Calculated properties

Within MS2, LiV3O8 (P21/m, #11) (remark: without LO-TO splitting) is found to have a highest phonon wavenumber at q = 0 (without LO–TO splitting) of 1058 cm-1. fluorite-type SrCl2 (Fm-3m) was studied in r2SCAN+D4 (remark: without LO-TO splitting), where its highest phonon wavenumber at q = 0 (without LO–TO splitting) equals 187 cm-1. chalcopyrite CuInS2 (I-42d, #122) was studied in r2SCAN+D3 (remark: without LO-TO splitting), where its highest phonon wavenumber at q = 0 (without LO–TO splitting) equals 328 cm-1. As measured, it has a highest zone-centre phonon of 328 cm⁻¹ (infrared spectroscopy). Within LDA, Y-123 (Ba2YCu3O7) (remark: without LO-TO splitting) is found to have a highest phonon wavenumber at q = 0 (without LO–TO splitting) of 598 cm-1.